DFT results

cubic Cu7Zn (space group Fm-3m, cubic) by PBEsol -> resistivity ρ at 300 K 2.6 μΩ·cm
rhombohedral NbLaBa2O6 (space group R-3, rhombohedral) by CHGNet 0.3.0 (machine-learned potential) -> V/N 16.7 Å³/atom [experimental value: NbLaBa2O6 (C2/m): volume = 15.61 Å³/atom (300 K, diffraction)]
orthorhombic HgCd3SSeTe2 (space group Amm2, orthorhombic) by r2SCAN -> ρ 6.029 g/cm^3, average nearest-neighbor distance 2.662 angstrom, cell length a 4.467 angstrom, b-axis lattice constant 8.928 angstrom, c lattice constant 12.49 angstrom, mean nearest-neighbour (NN) distance of mercury for a coordination number of 4 2.733 angstrom
monoclinic ScYGe2O7 (space group C2, monoclinic), biaxially strained by -1.6% in the (001) plane by HSE06 -> longest O–X distance (X = first-shell neighbor) 1.753 angstrom, strain perpendicular to the (001) plane 1.683 %
trigonal In3Zn2 (space group P-3m1, trigonal) by WC -> formation enthalpy 0.12 eV per atom
antiperovskite SnCa3O, uniaxial strain ∥ [111]: -3% by HSE06 -> computed min. direct gap 0.376 eV, ΔE vs. the undeformed cell 8.421 meV/atom, uniaxial normal stress (compression negative) -4.053 GPa
lime (CaO), shear strain of +4.5% between the [110] and [001] directions by MS2 -> ΔE vs. the undeformed cell 7.060 meV/atom, shear stress τ 3.548 GPa
rhombohedral CuLuO2 (space group R-3m, rhombohedral), biaxially strained by +1% in the (10-10) plane by r2SCAN+D3(BJ)-ATM -> ΔE vs. the undeformed cell 2.607 meV/atom, direction-averaged in-plane stress σ_ip (positive for tension) 2.879 GPa